First-principles data

| Compound | Symmetry | Case | Functional | Remark | Result | experiment |
|---|---|---|---|---|---|---|
| ordered GaP0.75As0.25 | Pmm2, orthorhombic | - | DFT (LDA) | - | E_f -0.4 eV/atom | - |
| GaAlNP | P3m1, trigonal | - | PET-OMat-S (machine-learned potential) | - | E_f -0.4 eV/atom | - |
| ordered Ga0.5Al0.5Sb0.5As0.5 | R3m, rhombohedral | - | MACE-MPA-0 (machine-learned potential) | - | elastic modulus C44 24.04 GPa; Poisson's ratio (Hill) 0.288; empirically estimated Vickers hardness 4.223 GPa; longitudinal sound velocity vl (polycrystalline) 4.507 km s⁻¹; vt (polycrystal) 2.461 km s⁻¹; θD from the mean sound velocity 274.5 K | - |
| ordered Sc0.75Al0.25N | C2/m, monoclinic | - | DFT-PBEsol | - | wavenumber of the lowest-lying optical phonon at the Brillouin zone centre (negative if imaginary) 200.3 1/cm | - |
| alpha-sodium disulfide | P-62m, hexagonal | -1% (0001) biaxial strain | DFT-PBE | - | cell volume per atom 22 A^3/atom | unstrained NaS (R-3m): volume 26.23 Å³/atom (diffraction) |
| ordered W0.5Mo0.5Ge0.5Si1.5 | Amm2, orthorhombic | - | PET-MAD-S 1.6 (machine-learned potential) | - | cell volume per atom 14 A^3/atom | - |
| K3BiCl6 | Fm-3m, cubic | - | DFT (LDA) | - | computed Eg (direct) 3.800 eV | - |
| ZnGa2PbO6 | P-6m2, hexagonal | - | DFT-PBE | - | cell volume per atom 12 A^3/atom | - |
| Ag2VNbO6 | Fm-3m, cubic | - | MACE-MPA-0 (machine-learned potential) | - | cell volume per atom 12 A^3/atom | - |
| GeSi2N4 | Pm, monoclinic | - | DFT-PBEsol | - | Hill-averaged shear modulus GH 102.9 GPa; E_VRH 267.2 GPa; Poisson's ratio (Hill) 0.299; empirically estimated Vickers hardness 15.54 GPa; longitudinal sound velocity vl (polycrystalline) 9.512 km s⁻¹ | - |
| IrMn | P4/mmm, tetragonal | -3% [110] uniaxial strain | LAK | - | DOS within ~0.2 eV of EF 0.728 states/eV per atom; ⟨vF⟩ 5.300 10⁵ m/s; electron spin polarization in an energy window around EF 16.36 % | - |
| CuBi | P6_3/mmc, hexagonal | +3.6% [1-100] uniaxial strain | DFT-PBE | - | DOS within ~0.2 eV of EF 0.434 states/eV per atom; ⟨vF⟩ 8.156 10⁵ m/s; strain energy Es 5.178 meV per atom; tension-positive uniaxial stress 2.236 GPa | - |
| Co3Ge2S2 | R-3m, rhombohedral | +2.4% strain along [0001], no Poisson relaxation | DFT-PBEsol | - | nearest-neighbor distance averaged over all atoms 2.253 Å; minimum distance from Co to its nearest neighbors 2.132 Å; maximum distance from Co to its first-shell neighbors 2.132 Å | - |
| cubic double perovskite Ba2BiSbO6 | - | +2.4% (001) biaxial strain, out-of-plane dimension fixed | DFT-r2SCAN | - | nearest-neighbor distance averaged over all atoms 2.254 Å; minimum distance from O to its nearest neighbors 1.995 Å; maximum distance from O to its first-shell neighbors 2.028 Å | - |
| magnesium silicon nitride (MgSiN2) | R3m, rhombohedral | - | DFT-PBE | - | mass density 3.012 g/cm3; nearest-neighbor distance averaged over all atoms 1.794 Å; cell parameter a 3.098 Å; c-axis lattice parameter 16.00 Å; mean distance d_avg of the 4 nearest atoms from the Mg site 2.021 Å | MgSiN2 (Pna21): density 3.12 g/cm³ (X-ray density, X-ray powder diffraction) |
| Ga3PAs2 | Imm2 | - | DFT-r2SCAN | - | conduction-band effective mass 0.08 m_0 | - |
| Co2PtNiSi4 | Pm, monoclinic | +2.4% [010] uniaxial strain | GFN1-xTB (tight binding) | doubtful: it relaxed to a cell whose proportions differ from the given one's by over 8% | cell volume per atom 14 A^3/atom | - |
| Mn2Co5Pt | P4/mmm | - | PET-OMat-S (machine-learned potential) | without LO-TO splitting | ω_max(Γ) 260 1/cm | - |
| VCl2 | C2/m | +3% shear strain between [010] and [001] | PET-OMat-S+D3(BJ) (machine-learned potential) | doubtful: it relaxed to a cell whose proportions differ from the given one's by over 8% | strain energy Es 0.398 meV per atom; shear stress 0.221 GPa | - |
| Ta2Nb4C3 | Cm | - | SevenNet-0 (machine-learned potential) | - | Hill-averaged shear modulus GH 65.02 GPa; E_VRH 178.0 GPa; energy measured from that of the C2/m ordering with an unlike-pair fraction of 50% 2.413 meV per atom | - |
| wurtzite ZnSe | P63mc | - | DFT (LDA) | - | conduction-band effective mass 0.09 m_0 | ZnSe (cubic, F-43m): electron mass 0.17 m_e |
| Ag2In2Sn | Cm | - | DFT (LDA) | - | E_f 0.1 eV/atom | - |
| InGaSSe | R3m | +3% uniaxial strain along [11-20] | DFT (LDA) | - | conduction-band effective mass 0.09 m_0 | - |
| strontium digallide (SrGa2) | P6/mmm, hexagonal | - | DFT-r2SCAN | doubtful | DOS within ~0.2 eV of EF 0.396 states/eV per atom; ⟨vF⟩ 5.730 10⁵ m/s | - |
| orthorhombic arsenic | - | -1.5% [001] uniaxial strain | DFT (LDA) | - | DOS within ~0.2 eV of EF 0.113 states/eV per atom; strain energy Es 0.666 meV per atom; tension-positive uniaxial stress -0.634 GPa | - |
| TaWS2Se2 | P-6m2, hexagonal | - | PBE+D3(BJ) | - | DOS within ~0.2 eV of EF 0.439 states/eV per atom | - |
| CoCrCl6 | - | atomically thin sheet | DFT-PBEsol | - | ionization potential 6.4 eV | - |
| 3R-MoSSe | R3m, rhombohedral | - | GFN1-xTB (tight binding) | doubtful: it relaxed to a cell whose proportions differ from the given one's by over 8% | computed E_gap 1.0 eV | MoSSe (P3m1): band gap 1.96 eV (film, 1 layer, 13 K, scanning tunnelling spectroscopy) |
| Al2CS | P3m1 | on the lattice of Ga2CS | DFT-PBEsol | doubtful | elastic modulus C11 208.0 GPa; elastic modulus C12 57.23 GPa; elastic modulus C33 121.0 GPa; Poisson's ratio (Hill) 0.210; longitudinal sound velocity vl (polycrystalline) 7.714 km s⁻¹ | - |
| TaSbSe5 | I4mm, tetragonal | - | DFT-r2SCAN | - | E_f 0.0 eV/atom | - |
| ordered Ta0.5Nb1.5CN | Cm, monoclinic | +1% [010] uniaxial strain | DFT (LDA) | - | DOS within ~0.2 eV of EF 0.426 states/eV per atom; strain energy Es 0.490 meV per atom; tension-positive uniaxial stress 1.183 GPa | - |
| PbSnO2Te | I4mm, tetragonal | - | PBE+D3(BJ) | - | cell volume per atom 20 A^3/atom | - |